{"formula": "trigonal K2GeF6", "xc": "r2SCAN", "D_calc [g/cc]": 3.50, "formation energy ΔEcp relative to the most competing phases [meV atom⁻¹]": -76, "atomization energy per atom [eV/atom]": 4.21, "measured": "density 3.32 g/cm³"}
{"formula": "hexagonal LaHCl2", "sg": "P63/mmc", "xc": "rev-vdW-DF2", "computed minimum direct band gap [eV]": 4.19}
{"formula": "hexagonal Hg3AsSe4Br", "sg": "P63mc", "xc": "HSE06 with spin-orbit coupling", "HSE06+SOC band gap [eV]": 2.01, "VBM spin splitting (HSE06) [meV]": 73, "CB-edge spin splitting Δc from HSE06 [meV]": 1, "valley splitting energy at the top of the valence band with the HSE06 hybrid functional [meV]": 73, "Eg^dir − Eg (HSE06+SOC) [eV]": 0.15, "measured": "band gap 2.1 eV (optical absorption)"}
{"formula": "orthorhombic SrNiRh", "sg": "Imma", "xc": "r2SCAN", "maximum atomic magnetic moment μ_max [μ_B]": 0.42, "Js [T]": 0.11, "Fermi-level spin polarization magnitude [%]": 42, "magnetic energy difference ΔE = E_other − EFM (lowest-energy other order) [meV per magnetic atom]": 5}
{"formula": "monoclinic Mg2Ni3O8", "sg": "C2/m", "case": "NM calculation", "xc": "r2SCAN+U", "D_calc [g/cc]": 4.40, "DOS(EF) [per eV per atom]": 0.111}
{"formula": "Rb2NaNiF6", "sg": "I4/mmm", "xc": "constrained RPA (on PBEsol's bands without spin)", "partially screened Coulomb interaction U of the frontier d bands (cRPA) [eV]": 6.1, "Hund's exchange JH of the frontier d bands from constrained RPA [eV]": 0.48, "U/W (cRPA, frontier d bands)": 3.39, "energy cost of moving an electron between two ions divided by the hopping broadening of its orbitals": 16.25}
{"formula": "Na2O2", "sg": "P-62m", "xc": "r2SCAN", "volume per atom [Å3/atom]": 12, "measured": "volume 12.48 Å³/atom (diffraction)"}
{"formula": "triclinic CaFeF6", "sg": "P-1", "xc": "r2SCAN+U", "computed minimum direct band gap [eV]": 0.72}
{"formula": "monoclinic CoTiAs2O6", "sg": "P21/c", "xc": "r2SCAN+U", "volume per atom [Å3/atom]": 11}
{"formula": "rhombohedral LiPaO3", "sg": "R-3", "xc": "r2SCAN", "formation energy [eV/atom]": -3.2}
{"formula": "KPt2Sn2", "sg": "R-3m", "xc": "rev-vdW-DF2", "magnetization M [μB per atom]": 0.0}
{"formula": "orthorhombic SrPbHf2O6", "sg": "Imm2", "xc": "r2SCAN+rVV10", "volume per atom [Å3/atom]": 14}